compound; space group; system; functional; remark; result; lab value
MgCdZn2O4; P3m1; P3m1 order with 20% unlike pairs; HSE06@PBE; -; calculated band gap E_g 2.03 eV; -
artroeite (AlF3H2O2Pb); -; biaxial ε_∥ = -2.4%, (001) plane; PBE; -; "E_strained − E_unstrained 4.335 meV per atom; average in-plane normal stress (+ tensile, − compressive) -2.565 GPa"; -
tetragonal Ba2O6TiZr; #123; +1.5% [110] uniaxial strain; optB88-vdW; doubtful; harmonic mean of the directional hole effective masses 1.293 m_e; -
rhombohedral Co6Cu; #166; biaxial ε_∥ = -2%, (0001) plane; MEAM (force field); -; "E_strained − E_unstrained 10.62 meV per atom; average in-plane normal stress (+ tensile, − compressive) -7.917 GPa"; -
rhombohedral Sb2SeTe2; #160; -; PBE+D3(BJ); -; K_0 42 GPa; Sb2SeTe2 (R-3m): bulk modulus 44 GPa (powder, high-pressure X-ray diffraction)
trigonal ordered Mg0.125Hg0.875O; #156; -; PBE; doubtful: it includes the strain energy of another functional's geometry; formation energy per atom -0.44 eV atom⁻¹; -
CaPbTi2O6; Pmm2; -; HSE06; -; calculated direct band gap 4.115 eV; -
Pt2Ni6GeSi7; Pm; -; LDA; doubtful: it includes the strain energy of another functional's geometry; formation energy per atom -0.57 eV atom⁻¹; -
Pd2MnNiO4; C2/m; on the lattice of Pd2CoNiO4; PBEsol; -; calculated band gap E_g 0.00 eV; -
triclinic AlGaIn2P4; #1; ordering with P1 symmetry, 58% of pairs unlike; HSE06; -; calculated band gap E_g 2.09 eV; Al0.25Ga0.25In0.5P (alloy, F-43m): band gap 2.25 eV (disordered alloy, at direct-indirect crossover composition)
Mg2TiGeO6; R3; +3.6% biaxial strain in the (0001) plane, other dimensions held; PBEsol; -; m_e* 1.20 m_e; -
trigonal MnP2V; #164; -; SevenNet-0 (machine-learned potential); doubtful: it relaxed to a cell whose proportions differ from the given one's by over 8%; K_0 145 GPa; -
rhombohedral GeMg2O6Sn; #146; (11-20)-plane biaxial strain: +2%, cell clamped out of plane; PBE+D3(BJ); -; m_e* 0.30 m_e; -
tetragonal ordered Na2Mg0.5Cd0.5; #97; -; PET-OMAD-S (machine-learned potential); -; average volume per atom 30.7 Å³/atom; -
L10 FeNi; -; relaxed from Cmmm; PBE; doubtful: it includes the strain energy of another functional's geometry; ΔE relative to P-6m2 -75.34 meV per atom; -
monoclinic AlO6RuSb2; #12; under 12 GPa pressure; PET-OMat-S (machine-learned potential); -; average volume per atom 11.2 Å³/atom; -